Simulation summary

Task: estimate the DFT (PBE) result for BaZrO3 [I4/mcm].
Answer: calculated minimum direct band gap 3.229 eV
In experiments on BaZrO3 (cubic perovskite, Pm-3m), the smallest direct gap is 4.89 eV (UV-visible transmittance).

Q: What does HSE06@PBE give for the (001) surface of Ruddlesden-Popper Ba2SnO4 [I4/mmm] (19.8 Å film)?
A: The calculated minimum direct band gap is 4.185 eV.

Task: estimate the HSE06@PBE result for the (1 0 0) facet of ordered NaCl₀.₆Br₀.₄ [C2/m] (13.6 Å film).
Answer: calculated minimum direct band gap 5.637 eV

Q: What does RPBE give for the (0 0 1) facet of ordered Hf₀.₅Ti₀.₅O₂ [P2/c] (10.2 Å film)?
A: The calculated minimum direct band gap is 2.271 eV.

Q: What does LAK give for a film with its surfaces parallel to the (010) planes of GaAl₂P₃ (about 12 Å thick ({110} on the underlying cubic axes), with Sb for the outermost P)?
A: The calculated minimum direct band gap is 0.946 eV.

Q: What does rev-vdW-DF2 give for brucite-type H₂CdO₂?
A: The calculated minimum direct band gap is 1.980 eV.

Q: What does hybrid DFT (HSE06) give for the (112̄0) facet of KSn₂AsBr₂ [P6̄m2] (6.3 Å film)?
A: The calculated minimum direct band gap is 0.695 eV.

Task: estimate the HSE06@PBE result for the (1 1 0) facet of ZrSnS₄ [Imma] (5.1 Å film).
Answer: calculated minimum direct band gap 2.322 eV